Computed values

With PET-OMat-S (machine-learned potential), we obtain for AuPbSb [F-43m] a volume per atom of 28.0 Å^3/atom.
With OFR2, we obtain for PtPd2TcO6 [Cmmm, no. 65] an E_f of -0.71 eV per atom.
With DFT-r2SCAN, we obtain for Ag2AlGaO4 [P-3m1] (1 + 1 superlattice) a highest zone-center phonon frequency of the computed cell of 743.3 cm^-1.
With MS2, we obtain for BiAgBaTe3 [P21/m, no. 11] (in the unit cell of BaAgBiSe3) a calculated E_g (direct) of 1.146 eV.
With DFT-HSE06, we obtain for W3Ti2Ta [P4/mmm, no. 123] a bulk elastic modulus of 222 GPa.
With PET-OMat-S+D3(BJ) (machine-learned potential), we obtain for ScGeTe3 [P-31m, no. 162] a bulk elastic modulus of 28 GPa.
Calculations on ScCeSi [I4/mmm, no. 139] (-3% biaxial strain parallel to (001)) with r2SCAN+SOC yield a density of electronic states g(E) within roughly 0.2 eV on either side of the Fermi level of 1.745 states/eV per atom, a maximum spin magnetic moment on a single atom of 1.012 μ_B and a largest absolute orbital contribution to an atom's magnetic moment of 0.250 μ_B. Experimentally, unstrained ScCeSi (P-1) has an ordered moment of 1.51 μB (for Ce, 1.5 K, neutron powder diffraction).
With DFT-PBEsol, we obtain for La2CoNiO6 [R-3] (+1.2% shear strain between [11-20] and [1-100]) (remark: doubtful; without LO-TO splitting) a highest optical phonon frequency at Γ of 568 cm^-1.
Calculations on AlIn2P2As [P-3m1, no. 164] with DFT-r2SCAN (remark: without LO-TO splitting) yield a highest optical phonon frequency at Γ of 274 cm^-1.
Calculations on HfSH2 [Pmn21, no. 31] (in the unit cell of HfSeH2) with GW (G0W0@HSE06) yield a calculated band-gap energy of 1.21 eV.
With PET-MAD-S 1.6 (machine-learned potential), we obtain for Tl2MgCaBrCl5 [P1, no. 1] (at 1 GPa) (remark: doubtful) a volume per atom of 26.7 Å^3/atom.
Calculations on Ru2MoNb3 [P4/mmm, no. 123] with LAK yield a calculated band-gap energy of 0.00 eV.
Calculations on Cu2CdSiS4 [Pmn21] with DD-r2SCANH yield a calculated E_g (direct) of 2.538 eV. In the lab, it shows a band gap of 2.45 eV (orthorhombic).
With PBEsol+DMFT, we obtain for SnAgPd2 [P4/mmm, no. 123] (in the unit cell of Au2AgSn) a maximum PM-phase persistent d-shell moment of 0.014 μ_B, a maximum equal-time d-shell moment of 0.635 μ_B and a quasi-particle mass in units of the bare band mass of 1.017.
With DFT-HSE06, we obtain for AlIr2MnY [I-4m2, no. 119] (remark: not the ground state) a magnetization M of 0.85 μ_B/atom.
Calculations on Ga4Te3Se [P3m1, no. 156] (at 6 GPa) with optPBE-vdW yield a calculated band-gap energy of 0.00 eV.